Computed values

MnSeTe (space group P21/c, #14), -1.2% uniaxial strain along [001] / DFT-PBEsol / average volume per atom 19.3 Å^3/atom
trigonal Te (space group P3221) / MACE-MPA-0 (machine-learned potential) (remark: doubtful: it relaxed to a cell whose proportions differ from the given one's by over 8%) / average volume per atom 32.6 Å^3/atom [measured: volume = 33.99 Å³/atom (diffraction)]
MoTiC (space group P3m1, #156) / DFT-PBE / average volume per atom 12.6 Å^3/atom
BiNbLi2O6 (space group R-3, #148), -1% biaxial strain in the (11-20) plane / PET-MAD-S 1.6 (machine-learned potential) / average volume per atom 11.0 Å^3/atom
half-Heusler NiHfSi, -1.5% biaxial strain in the (001) plane / DFT-PBE / average volume per atom 16.0 Å^3/atom
Ba3Ru2S7 (space group C2/m), at 1 GPa / PET-MAD-S 1.6 (machine-learned potential) / average volume per atom 22.8 Å^3/atom
NbW2MoSe8 (space group Pmm2), -2.4% uniaxial strain along [001] / GFN1-xTB (tight binding) / average volume per atom 18.4 Å^3/atom
Ca2K2AsP (space group P4mm, #99) / DFT-PBE / average volume per atom 32.9 Å^3/atom
Zn3Be2S3Se2 (space group R3m, #160), -2.25% biaxial strain in the (0001) plane / PET-OMAD-S (machine-learned potential) / average volume per atom 17.8 Å^3/atom
Na2CaNI (space group P4/mmm), -1.5% uniaxial strain along [100] / DFT-PBE / average volume per atom 23.1 Å^3/atom
SnTiPb2O6 (space group Pmm2, #25), -1.2% biaxial strain in the (001) plane / SevenNet-0 (machine-learned potential) (remark: doubtful: it relaxed to a cell whose proportions differ from the given one's by over 8%) / average volume per atom 14.6 Å^3/atom
Sn6CuAu5 (space group P-3m1, #164) / SevenNet-l3i5 (machine-learned potential) / average volume per atom 23.1 Å^3/atom
TaAs (tantalum arsenide) (space group I41md, #109) / WC / average volume per atom 17.1 Å^3/atom
CsCl-type ZnLa (space group Pm-3m, #221), -3% biaxial strain in the (111) plane / DFT-PBEsol / average volume per atom 24.1 Å^3/atom [measured: unstrained ZnLa (Pm-3m): volume = 26.37 Å³/atom (diffraction)]
PdPtIr2Si4 (space group Pm, #6), -2.4% biaxial strain in the (001) plane / DFT-PBEsol / average volume per atom 14.0 Å^3/atom
Sn2MgO3 (space group Cmm2) / DFT (LDA) / average volume per atom 16.5 Å^3/atom
SiO2 (silica) (space group Pna21, #33), -1.5% uniaxial strain along [001] / MACE-MPA-0 (machine-learned potential) / average volume per atom 15.5 Å^3/atom [measured: unstrained SiO2 (P3221): volume = 12.55 Å³/atom (diffraction)]
Ta3AlC2 (space group P63/mmc) / PET-OMat-S (machine-learned potential) / average volume per atom 13.4 Å^3/atom [measured: volume = 13.32 Å³/atom (293 K, diffraction)]
Ni2Sc (space group Fd-3m, #227), -0.5% biaxial strain in the (001) plane / PET-OMAD-S (machine-learned potential) / average volume per atom 13.1 Å^3/atom [measured: unstrained Ni2Sc (Fd-3m): volume = 13.84 Å³/atom (diffraction)]
YbMn2SbBi (space group P3m1) / DFT-PBEsol / average volume per atom 24.5 Å^3/atom
RhCuAl (space group Fmmm) / DFT-PBEsol / average volume per atom 13.5 Å^3/atom
Zn2SbI (space group P-6m2), at 0.5 GPa / DFT-r2SCAN / average volume per atom 25.4 Å^3/atom
SnAl4O8 (space group C2/m, #12), -0.75% biaxial strain in the (001) plane / DFT-PBEsol / average volume per atom 10.5 Å^3/atom
CoFe2Mn (space group Cmmm, #65), +4.5% biaxial strain in the (100) plane / MEAM (force field) / average volume per atom 12.0 Å^3/atom
Y2AsPO8 (space group I-42d, #122) / MACE-MPA-0 (machine-learned potential) / average volume per atom 26.6 Å^3/atom
zinc-blende CdTe (space group F-43m), +1.2% uniaxial strain along [110] / DFT-PBE / average volume per atom 36.0 Å^3/atom [measured: unstrained CdTe (F-43m): volume = 34.01 Å³/atom (diffraction)]
Pd3In5Al (space group P3m1) / MACE-MPA-0 (machine-learned potential) / average volume per atom 21.8 Å^3/atom
BiSbO4 (bismuth antimonate) (space group Cmmm, #65) / DFT-PBE / average volume per atom 14.8 Å^3/atom [measured: BiSbO4 (C2/c): volume = 12.86 Å³/atom (293 K, diffraction)]
Sn3Ge3N8 (space group Pm) / PET-OMat-S (machine-learned potential) (remark: doubtful: the cell isn't fully relaxed) / average volume per atom 14.6 Å^3/atom
DyTaO4 (dysprosium tantalate) (space group P2/c, #13) / DFT-PBEsol (remark: not the ground state) / average volume per atom 12.2 Å^3/atom [measured: volume = 12.36 Å³/atom (diffraction)]
Al2CuTi2 (space group R3m, #160) / PET-OMat-S (machine-learned potential) / average volume per atom 15.9 Å^3/atom
open-framework silicon (Si24), +1.5% biaxial strain in the (100) plane / spline MEAM (force field) / average volume per atom 21.4 Å^3/atom [measured: unstrained Si (Fd-3m): volume = 20.02 Å³/atom (298 K, diffraction)]